Calculated properties

formula, symmetry, system, functional, remark, average volume per atom [A^3/atom], lab value
WMoSe3Te, P3m1, [1-100] axis strained uniaxially by -3%, rev-vdW-DF2, -, 21.3, -
Al3PAs2, Imm2, [010] axis strained uniaxially by -1.5%, PET-OMat-S (machine-learned potential), -, 22.4, -
In2PAs, R3m, -, SevenNet-0+D3(BJ) (machine-learned potential), -, 26.8, -
BaHfNi4Al6, P6/mmm, -, PBEsol, -, 15.9, -
HfWTi2O8, Cmm2, -, PBEsol, -, 11.1, -
Pb3ZrTi2O9, Cmmm, -, PBEsol, -, 12.8, -
body-centered cubic molybdenum, -, -, PBE, -, 15.7, volume = 15.59 Å³/atom (diffraction)
NaLaZr2O6, P4/mmm, -, PBEsol, -, 13.7, -
Cs2PbSnCl6, P4/m, -, PBEsol, -, 33.6, -
Ni3Cu3Sn2, Pmm2, +0.5% (001) biaxial strain, MACE-MPA-0 (machine-learned potential), -, 13.7, -
FeNbO4, Cmmm, -, PBEsol, not the ground state, 11.0, FeNbO4 (P2/c): volume = 10.82 Å³/atom (diffraction)
HTT lanthanum copper oxide, -, [001] axis strained uniaxially by -1%, PBEsol, -, 13.1, unstrained La2CuO4 (Cmce): volume = 13.63 Å³/atom (diffraction)
MnFeCoNi5, Pmm2, -, PET-OMat-S (machine-learned potential), -, 11.1, -
Cu2CdSnO4, I4mm, pressure: 15 GPa, r2SCAN+D3(BJ), -, 10.9, -
TiSiO4, Cmmm, +3% uniaxial strain along [001], rigid-ion Morse (force field), -, 9.5, -
Mn5Si3, P6_3/mcm, -3% (0001) biaxial strain, PBEsol, -, 10.5, unstrained Mn5Si3 (P63/mcm): volume = 12.38 Å³/atom (diffraction)
Sn7Si5, P3m1, -2% (0001) biaxial strain, PET-OMAD-S (machine-learned potential), -, 27.3, -
hafnium titanate (HfTiO4), Pc, -, PBE, -, 11.0, -
TiMo, Cmmm, -, PBEsol, -, 15.4, -
WGeSi, Cmmm, -1.2% biaxial strain in the (001) plane, SevenNet-l3i5 (machine-learned potential), -, 14.3, -
Cs2CdHgF6, Fm-3m, -, PBE+SOC, -, 19.4, -
HfV2IrO8, C2/m, -, PET-OMat-S (machine-learned potential), -, 11.1, -
CuCo2BiO4, C2/m, pressure: 5 GPa, r²SCAN, -, 11.0, -
CdZnTe2, P3m1, -, PET-MAD-S 1.6 (machine-learned potential), -, 31.8, -